Simulation summary

Formula & Symmetry & Functional & Mean atomic volume [Å³/atom] & measured \\
\hline
γ′-GaSe & R-3m & HSE06+D3 & 23.8 & GaSe (P63/mmc): volume 24.24 Å³/atom (diffraction) \\